GGA-PBEsol predicts that ScBP2 in C2/m has a volume of 14.4 Å³ per atom. vdW-DF-cx predicts that hcp iron (external pressure of 6 GPa) has a density of states within about 0.2 eV of the Fermi level of 1.134 states/eV per atom and a mean Fermi velocity of 3.828 10⁵ m/s. GGA-PBE gives CuGaSSe in P3m1, #156 (+0.5% biaxial strain parallel to (11$\bar{2}$0)) a strain normal to the (11-20) plane of -0.521 %. RPBE predicts that CaHfCd6 in P4/mmm (+1.6% uniaxial strain along [100], other dimensions held) has a density of states within about 0.2 eV of the Fermi level of 0.594 states/eV per atom. DFT-LDA predicts that ordered Al$_{0.75}$In$_{0.25}$N in Pm$\bar{3}$m, #221 (external pressure of 3 GPa) has a lowest optical phonon at the zone centre (negative if imaginary) of 192.0 cm⁻¹ and a mean electronic relative permittivity of 5.878. DFT-LDA gives t-hafnia (remark: doubtful: it includes the strain energy of another functional's geometry) an energy relative to the P21/c structure of 30.65 meV/atom. SevenNet-0 (machine-learned potential) gives NaCu$_3$O$_2$ in R$\bar{3}$m, #166 (remark: without LO-TO splitting) a highest zone-center phonon of 632 cm⁻¹. Experiment gives ZrRu2 (P63/mmc) at ambient pressure a volume of 16.23 Å³/atom (diffraction). GGA-PBE predicts that ZrRu$_2$ in P6$_3$/mmc, #194 (external pressure of 4.5 GPa) has a volume of 16.3 Å³ per atom.